DFT results

Crystal; Symmetry; Case; Method; Remark; Result; measured
K2MgZnF6; Fm-3m; -; DFT (PBE); doubtful; hole effective mass (harmonic mean over directions) 4.726 mₑ; -
Mg2Cd2SeS3; Cm; -; DFT (PBEsol); -; "hole effective mass (harmonic mean over directions) 0.579 mₑ; GH 16.48 GPa; VRH-averaged elastic modulus E 45.07 GPa; highest Gamma-point phonon wavenumber of the calculated cell 335.1 cm-1; formation energy referenced to the P3m1 phases of MgCdS2 and MgCdSe2 9.901 meV/atom; ν_VRH 0.367"; -
Cs2BrCl; Fm-3m; -; WC; -; hole effective mass (harmonic mean over directions) 1.149 mₑ; -
2H-SnS2; P-3m1; 2D form, layer count 1; PBE+D3(BJ); -; hole effective mass (harmonic mean over directions) 0.460 mₑ; -
B6PN5; P31m; -; GFN1-xTB (tight binding); -; "hole effective mass (harmonic mean over directions) 0.884 mₑ; GH 279.9 GPa; VRH-averaged elastic modulus E 650.4 GPa; highest Gamma-point phonon wavenumber of the calculated cell 1069 cm-1; formation energy referenced to the P63mc phases of BN and BP 270.4 meV/atom; ν_VRH 0.162"; -
Si2TeS3; C2; -; DFT (PBE); -; "hole effective mass (harmonic mean over directions) 1.799 mₑ; GH 15.60 GPa; VRH-averaged elastic modulus E 37.69 GPa; highest Gamma-point phonon wavenumber of the calculated cell 505.2 cm-1; formation energy referenced to the I-42d phases of SiS2 and SiTe2 23.68 meV/atom; ν_VRH 0.208"; -
Janus SnSSe; P3m1; -; PBE+D3(BJ); -; hole effective mass (harmonic mean over directions) 0.688 mₑ; -
ZrTiN2Cl2; Pmm2; 2D form, layer count 1; PBE+D3(BJ); -; hole effective mass (harmonic mean over directions) 0.322 mₑ; -
MgCdCaO3; C2/m; -; PBEsol+D3(BJ); doubtful; hole effective mass (harmonic mean over directions) 2.937 mₑ; -
BaSrZrSnO6; I-4; -; r2SCAN meta-GGA; doubtful; hole effective mass (harmonic mean over directions) 1.895 mₑ; -
BiSbSeTe2; R3m; 2D form, layer count 1; r2SCAN meta-GGA; -; hole effective mass (harmonic mean over directions) 0.290 mₑ; -
In5GaAl2P6Sb2; Fmm2; -; DFT (PBEsol); doubtful; hole effective mass (harmonic mean over directions) 0.273 mₑ; -
TiSn2SiO8; P3m1; -; DFT (PBEsol); -; hole effective mass (harmonic mean over directions) 3.067 mₑ; -
BiSbSTe2; R3m; sheet, 1 layer; PBE+D3(BJ); -; hole effective mass (harmonic mean over directions) 0.516 mₑ; -
Mg2AlTaO6; Fm-3m; -; DFT (PBE); doubtful; hole effective mass (harmonic mean over directions) 1.431 mₑ; -
Zn2SnSiO6; R3; -; DFT (PBEsol); -; "hole effective mass (harmonic mean over directions) 2.133 mₑ; GH 47.17 GPa; VRH-averaged elastic modulus E 129.2 GPa; highest Gamma-point phonon wavenumber of the calculated cell 682.8 cm-1; formation energy referenced to the R-3 phases of ZnSnO3 and ZnSiO3 34.18 meV/atom; ν_VRH 0.370"; -
CdHgZn2Se2Te2; Pmm2; -; DFT (PBE); doubtful: the gap is so narrow that the bands may be inverted; hole effective mass (harmonic mean over directions) 0.082 mₑ; -
MgSn3O4; I4mm; sheet, 1 layer; DFT-LDA; -; hole effective mass (harmonic mean over directions) 2.986 mₑ; -
InGa5P3SbAs2; Pm; -; DFT (PBEsol); doubtful: the gap is so narrow that the bands may be inverted; hole effective mass (harmonic mean over directions) 0.088 mₑ; -
3R-WS2; R3m; -; vdW-DF; -; hole effective mass (harmonic mean over directions) 0.784 mₑ; WS2 (single layer, P63/mmc): hole mass 0.39 m_e (monolayer, film, 300 K, parabolic fit of ARPES bands)
HfZr2TiO8; C222; -; WC; doubtful; hole effective mass (harmonic mean over directions) 2.761 mₑ; -
Cd9ZnHg2S12; Cm; -; DFT (PBE); -; hole effective mass (harmonic mean over directions) 0.291 mₑ; -
Sn3SiO8; P2; -; PBE+D3; doubtful; hole effective mass (harmonic mean over directions) 2.214 mₑ; -
HgMg3Zn2S4Se2; Cm; -; DFT (PBE); -; "hole effective mass (harmonic mean over directions) 0.485 mₑ; formation energy referenced to the Cm phases of HgZn5S4Se2 and HgMg5S4Se2 10.50 meV/atom"; -
Ti2SnSi3O12; P1; -; r²SCAN+rVV10; -; "hole effective mass (harmonic mean over directions) 4.627 mₑ; formation energy referenced to the P2 phases of TiSiO4 and SnSiO4 -1.576 meV/atom"; -
Sn3GeSi4C8; R3m; -; PBEsol+D3; -; hole effective mass (harmonic mean over directions) 0.449 mₑ; -
Cd2HgF6; Immm; -; GLLB-SC; doubtful; hole effective mass (harmonic mean over directions) 4.335 mₑ; -
BaNb2O6; P-31m; -; DFT (PBEsol); -; "hole effective mass (harmonic mean over directions) 1.058 mₑ; highest Gamma-point phonon wavenumber of the calculated cell 744.7 cm-1"; -
Hf2ZrTiO8; I-4; -; SCAN; -; hole effective mass (harmonic mean over directions) 1.625 mₑ; -
InGaSe2; Cm; sheet, 3 layers; PBE+D3(BJ); -; hole effective mass (harmonic mean over directions) 1.893 mₑ; -
PtP2SnSe6; C2; -; DFT (PBE); -; hole effective mass (harmonic mean over directions) 2.102 mₑ; -
NaLi3C2O6; C2/m; -; DFT (PBE); doubtful; hole effective mass (harmonic mean over directions) 2.716 mₑ; -